With DFT (PBEsol), we obtain for FeGaGe (iron gallium germanide) in P4/nmm an average volume per atom of 14.0 Å³ per atom. Calculations on PdAg7 intermetallic in Fm-3m with optB86b-vdW yield an average volume per atom of 16.8 Å³ per atom. Calculations on Ga4AlP4As in Imm2 (-0.8% (010) biaxial strain) with BEEF-vdW yield an average volume per atom of 21.3 Å³ per atom. Calculations on InGa2Al3Sb6 (indium gallium aluminum antimonide) in P3m1 with r2SCAN meta-GGA yield an average volume per atom of 30.2 Å³ per atom. With HSE06 hybrid DFT, we obtain for Ir3Cu intermetallic in P4/mmm an average volume per atom of 13.5 Å³ per atom. Calculations on CaLa2Cu in R-3m with DFT (PBEsol) yield an average volume per atom of 31.7 Å³ per atom. Calculations on LuCoSi in P4/nmm with HISS yield an average volume per atom of 16.3 Å³ per atom. With DFT-LDA, we obtain for InGa2P3 (indium gallium phosphide) in P3m1 (-0.8% (0001) biaxial strain) an average volume per atom of 21.3 Å³ per atom. Calculations on TiMo2CN2 in I4mm with r2SCAN+SOC yield an average volume per atom of 10.2 Å³ per atom. Calculations on Sc2Ru4BCSi2 in Amm2 with DFT-LDA yield an average volume per atom of 12.9 Å³ per atom. Calculations on CuSn4 intermetallic in Ccce (-1% uniaxial strain parallel to [010]) with DFT (PBEsol) yield an average volume per atom of 23.2 Å³ per atom. Calculations on ScTiAu4Al2 intermetallic in P4/mmm with DFT-LDA yield an average volume per atom of 16.3 Å³ per atom. With HSE06 hybrid DFT, we obtain for B7P2As3Sb2 in R3m an average volume per atom of 14.2 Å³ per atom. With r2SCAN+D3(BJ), we obtain for W2MoS5Te in P3m1 an average volume per atom of 19.0 Å³ per atom. Calculations on ZrW2MoSi8 in Pmmm with r2SCAN meta-GGA yield an average volume per atom of 14.1 Å³ per atom. With HSE12, we obtain for Cu3Sn intermetallic in I4/mmm an average volume per atom of 14.4 Å³ per atom. Experimentally, Cu3Sn (Cmcm) has a volume of 14.29 Å³/atom (293 K, diffraction).